DFT results

formula	symmetry	case	method	remark	result	observed
Cs2MnTe2	Ibam	-3% uniaxial strain along [010]	HSE06 hybrid DFT	-	magnetic moment 1.00 μB/atom	-
Ag2PbSnS4	C2/m	-1.6% uniaxial strain along [100]	PBE+D3	-	density of states within about 0.2 eV of the Fermi level 0.215 states/eV per atom	-
HfSe2	P63/mmc	-	PBE+D3(BJ)	-	bulk modulus 40 GPa	-
GdMnO3	R-3c	-	GGA-PBE	not the ground state	theoretical band gap 0.00 eV	GdMnO3 (Pnma): band gap = 1.2 eV (UV-visible absorption)
Tl5Te3	I4/mcm	+2% biaxial strain in the (100) plane	rev-vdW-DF2	-	density of states within about 0.4 eV of the Fermi level 0.345 states/eV per atom	-
ordered Ga0.75Al0.25As0.75Sb0.25	Cm	-	GGA-PBEsol	-	volume 24.4 Å³/atom	-
ordered TiSnS0.5Se3.5	-	ultrathin sheet	GGA-PBE	doubtful	work function 5.65 eV	-
Ga3O4	Fd-3m	-	r2SCAN+rVV10	-	density of states within about 0.4 eV of the Fermi level 0.202 states/eV per atom	-
In3BP2As2	Cm	-	PET-MAD-S 1.6 (machine-learned potential)	without LO-TO splitting	highest zone-center phonon 658 cm-1	-
ordered In0.5Ga0.5N	P3m1	-	PET-MAD-S 1.6 (machine-learned potential)	-	volume 13.4 Å³/atom	-
Pb4CdSnTe6	P-3m1	-	GGA-PBE	-	bulk modulus 40 GPa	-
MgSc2Ga2	P4/mbm	-	SCAN	-	volume 19.7 Å³/atom	volume = 20.07 Å³/atom (293 K, diffraction)
GaAlAsSb	R3m	-	PBE+D3	-	formation energy -0.25 eV/atom	-
ordered In0.5Ga0.5S	-	ultrathin sheet, +0.5% uniaxial strain along a shortest lattice vector	GGA-PBE	doubtful	shortest distance from Ga to its first shell of neighbours 2.335 Å	-
Na6ZnCd2	C2/m	-	DFT-LDA	-	theoretical band gap 0.00 eV	-
Li2PdIn	F-43m	-	GGA-PBEsol	-	density 6.227 g/cm³; mean distance to the nearest neighbour 2.731 Å; lattice constant a 6.306 Å; mean distance from the In site to its 8 nearest neighbours 2.731 Å	-
ordered Sn0.5Si0.5S2	P3m1	-	PBE+D3(BJ)	-	electron effective mass 0.44 m_e	-
KNa2SbBr6	P4/m	-	PBE+D3(BJ)	-	volume 36.0 Å³/atom	-
CdGa2SnO6	P-3m1	-1% biaxial strain in the (0001) plane	PBE+D3(BJ)	-	strain normal to the (0001) plane 2.170 %	-
PdNi3In2	P-6m2	-	RPBE	-	volume 17.2 Å³/atom	-
TiMoCN	P3m1	on the lattice of ZrMoCN	WC	-	density of states within about 0.2 eV of the Fermi level 0.927 states/eV per atom; mean Fermi velocity 2.360 10⁵ m/s	-
NiAs-type TiAs	P63/mmc	+0.8% biaxial strain in the (0001) plane	GGA-PBE	-	volume 18.2 Å³/atom	-
ZrWSiN	R3m	at 15 GPa	revPBE	-	density of states within about 0.2 eV of the Fermi level 0.563 states/eV per atom; mean Fermi velocity 3.900 10⁵ m/s	-
CoNi2Cu3Sn2	Pm	+1.5% uniaxial strain along [100]	DFT-LDA	-	density of states within about 0.2 eV of the Fermi level 0.592 states/eV per atom; energy relative to the unstrained cell 0.985 meV/atom; uniaxial stress, positive in tension 1.685 GPa	-
Ti2VTa2C5	R-3m	+0.75% biaxial strain in the (0001) plane	PET-MAD-S 1.6 (machine-learned potential)	-	energy relative to the unstrained cell 1.536 meV/atom; mean in-plane stress, positive in tension 3.177 GPa	-
ordered Zr0.5Hf0.5O2	C2	-	HSE03	-	theoretical band gap 5.78 eV	-
ferruccite (NaBF4)	Cmcm	+1% biaxial strain in the (100) plane, other dimensions held	RPBE	-	theoretical band gap 7.81 eV	-
ordered AlSe0.5S0.5	R3m	-	PBE+D3(BJ)	-	lowest optical phonon at the zone centre (negative if imaginary) 73.44 cm⁻¹	-
gamma-MgH2	Pbcn	started as Pbcn	r2SCAN meta-GGA	without LO-TO splitting	highest zone-center phonon 1493 cm-1	-
CaMgB8	Pmn21	-	DFT-LDA	doubtful: it includes the strain energy of another functional's geometry	formation energy -0.24 eV/atom	-
VNi3N	Pm-3m	-	SevenNet-l3i5 (machine-learned potential)	-	volume 10.4 Å³/atom	-
Zr3CN2	C2/m	-	DFT-LDA	-	density of states within about 0.4 eV of the Fermi level 0.299 states/eV per atom	-